Computed values

At the DFT-HSE06 level, ordered Sc0.5In0.25Al0.25N (Pm) (under biaxial strain of +1% in the (010) plane) shows a calculated smallest direct gap of 3.032 eV. According to MN12-SX, Ba2LaTaO6 (C2/m) (ε_biax = -3% in the (001) plane, all other strains zero) has a calculated smallest direct gap of 5.431 eV. According to DFT-HSE06, MgPb2SSe2 (Cmc21) (at the lattice parameters of MgHg2SSe2) has a calculated smallest direct gap of 0.996 eV. According to DD-r2SCANH, Ce2N2Se (P-3m1) (under biaxial strain of -3% in the (0001) plane) has a calculated smallest direct gap of 1.783 eV. At the TASK level, epsilon-FeSi (under biaxial strain of +1% in the (001) plane) shows a calculated smallest direct gap of 0.298 eV. Experimentally, unstrained FeSi (cubic FeSi (B20), P213) has a smallest direct gap of 0.07 eV (single crystal, 7 K, spectroscopic ellipsometry). At the DFT (LDA) level, WMo2Se2Te4 (P3m1) (ε_biax = +2% in the (0001) plane, all other strains zero) shows a calculated smallest direct gap of 0.556 eV. According to DD-PBE0, ordered Na0.75Li0.25HTe (P1) has a calculated smallest direct gap of 4.365 eV. At the mBJ level, ordered Sc0.25Al0.75N (Amm2) (uniaxial strain ∥ [010]: -1.6%) shows a calculated smallest direct gap of 4.594 eV. According to M11, ZrSiC2 (P63mc) (-2.25% biaxial strain in the (0001) plane, other dimensions held) has a calculated smallest direct gap of 5.851 eV. At the DD-PBE0 level, Y4GaN5 (Immm) shows a calculated smallest direct gap of 1.683 eV. According to SCAN0, YSeO3F (P21/m) (uniaxial strain ∥ [100]: +1.5%) has a calculated smallest direct gap of 6.513 eV. At the evGW@r2SCAN level, In2GaP3 (I-4m2) (at 2 GPa) shows a calculated smallest direct gap of 1.952 eV. At the r2SCAN+D3(BJ) level, KIF2 (P63/mmc) shows a calculated smallest direct gap of 2.159 eV. At the DFT-PBEsol level, ordered Sr2Zn0.5Cd0.5As2 (Cm) shows a calculated smallest direct gap of 0.506 eV. According to MVS, Ag2LiGaF6 (Fm-3m) (at the lattice parameters of K2LiGaF6) has a calculated smallest direct gap of 3.285 eV. At the DFT-HSE06 level, PbTiO3 (R3m) (on the lattice of PbHfO3) shows a calculated smallest direct gap of 4.108 eV.